Calculated properties

Q: What does HSEsol give for trigonal ScBN₂ (P3m1, #156) (at 4 GPa)?
A: The computed Eg^dir is 3.046 eV.

Q: What does GLLB-SC give for monoclinic Te₂GeO₆ (P2₁/c, #14) (+1% uniaxial strain along [001])?
A: The computed Eg^dir is 6.197 eV.

Task: estimate the PBE0@PBE result for PbGeO2 (Cm) (at 2 GPa).
Answer: computed Eg^dir 2.835 eV

Task: estimate the PBE0@PBE result for rhombohedral gallium aluminum oxide (GaAlO₃) (R-3, #148) (at 4 GPa).
Answer: computed Eg^dir 6.493 eV
In experiments on GaAlO3 (alloy, R-3c), the band gap is 6.45 eV (film, XPS energy-loss onset).

Q: What does PBE0@PBE give for tetragonal strontium hafnium tin oxide (Sr₂HfSnO₆) (I4/m, #87) (-2% uniaxial strain along [110])?
A: The computed Eg^dir is 6.443 eV.

Task: estimate the DFT (r2SCAN) result for rhombohedral ordered In₀.₂Ga₀.₂Al₀.₆N (R3m, #160).
Answer: computed Eg^dir 1.597 eV

Task: estimate the GW (G0W0 from PBE) result for rhombohedral PbGeCl₄ (R-3m, #166).
Answer: computed Eg^dir 4.352 eV

Task: estimate the DFT-PBEsol result for a two-dimensional crystal of Sc₂SeTe₂.
Answer: computed Eg^dir 1.095 eV

Task: estimate the HSE06@PBE result for trigonal Cs₃SbAsBr₉ (P3m1, #156) (on the lattice of Cs3SbAsI9).
Answer: computed Eg^dir 3.009 eV

Q: What does HSE06@PBE give for monoclinic cadmium zinc oxide (CdZn₂O₃) (Cm, #8)?
A: The computed Eg^dir is 1.566 eV.

Q: What does HSEsol give for trigonal InB₂N₃ (P3m1, #156) (-2.4% uniaxial strain along [0001])?
A: The computed Eg^dir is 1.282 eV.

Q: What does GLLB-SC give for BeZnSeTe (R3m)?
A: The computed Eg^dir is 2.369 eV.

Task: estimate the HSE06@PBE result for rhombohedral calcium niobium oxide (CaNb₂O₆) (R3, #146).
Answer: computed Eg^dir 5.161 eV

Task: estimate the r2SCAN+rVV10 result for BaSrTi2O6 (P4mm).
Answer: computed Eg^dir 2.575 eV
Measurements on BaSrTi2O6 (alloy, Pm-3m) find a smallest direct gap of 3.96 eV (film, optical transmittance).

Q: What does DFT-PBEsol give for tetragonal SrZrO₂Se (P4/mmm, #123) (on the lattice of SrZrO2S)?
A: The computed Eg^dir is 1.949 eV.

Task: estimate the DFT-PBEsol result for monoclinic strontium lanthanum tin oxide (SrLa₂SnO₆) (P2₁/c, #14) (at 1.5 GPa).
Answer: computed Eg^dir 1.910 eV